Calculated properties

DFT-PBEsol gives TiZn2Al5 (C2/m) a cell volume per atom of 15.7 A^3/atom. DFT-PBEsol gives Li$_{2}$RbBrCl$_{2}$ (Immm) (+1.6% strain applied along the [010] axis) an E$_{strain}$ of 0.458 meV/atom and a uniaxial stress (+ tensile, − compressive) of 0.382 GPa. mBEEF predicts that ZrW2NbC4 (C2/m) (+2.4% biaxial strain in the (001) plane, other dimensions held) has a DOS within ~0.2 eV of E$_{F}$ of 0.275 states/eV per atom. vdW-DF gives InGa2B2Bi5 (R3m) (+1.2% biaxial strain in the (0001) plane) a DOS within ~0.2 eV of E$_{F}$ of 0.185 states/eV per atom. DFT (LDA) gives Al$_{3}$Fe$_{5}$ (Cmmm) (-1.5% strain applied along the [001] axis) a net magnetization of 0.39 μ_B/atom. PET-OMAD-S (machine-learned potential) predicts that AgHSe (Cc) has a frequency of the lowest Γ-point optical mode (negative values denote imaginary frequencies) of 51.41 cm⁻¹. DFT-HSE06 predicts that WCu$_{2}$MgN$_{4}$ (I-42m) (+3% strain applied along the [100] axis) has a calculated electronic band gap of 0.00 eV. DFT-r2SCAN gives CrLi$_{2}$NaO$_{4}$ (I-42m) (at 10 GPa) a cell volume per atom of 9.6 A^3/atom. DFT-HSE06 gives Li2BeSnSe4 (I-4) (at 1.5 GPa) a ΔV/V of -3.483 %. DFT-HSE06 gives BiZrSrSbO$_{8}$ (Cm) a cell volume per atom of 13.7 A^3/atom. HSE06+D3 gives MgGeO$_{3}$ (P2$_{1}$/m) a cell volume per atom of 12.1 A^3/atom. Experimentally, MgGeO3 (C2/c) has a volume of 10.88 Å³/atom (293 K, diffraction). PET-OMat-S (machine-learned potential) gives Rb$_{3}$SbBr$_{6}$ (Fm-3m) a cell volume per atom of 44.7 A^3/atom. RPA@r2SCAN gives cubic TaPb$_{2}$ScO$_{6}$ a ΔE$_{f}$ of -2.57 eV/atom. DFT-HSE06 predicts that La3AuN3 (P4/mmm) (remark: without LO-TO splitting) has a highest-frequency Γ mode without LO–TO splitting of 603 cm⁻¹. DFT-HSE06 predicts that Co$_{2}$Ta (Fd-3m) (at 6 GPa) has a calculated electronic band gap of 0.00 eV. MACE-MPA-0 (machine-learned potential) gives Mo$_{2}$V$_{3}$Al$_{2}$ (R-3m) a VRH shear modulus G of 55.33 GPa, a Hill Young's modulus E$_{H}$ of 150.8 GPa, an elastic constant C$_{11}$ of 289.2 GPa, an elastic constant C$_{12}$ of 127.5 GPa, an elastic constant C$_{13}$ of 135.1 GPa and an elastic constant C$_{33}$ of 276.8 GPa.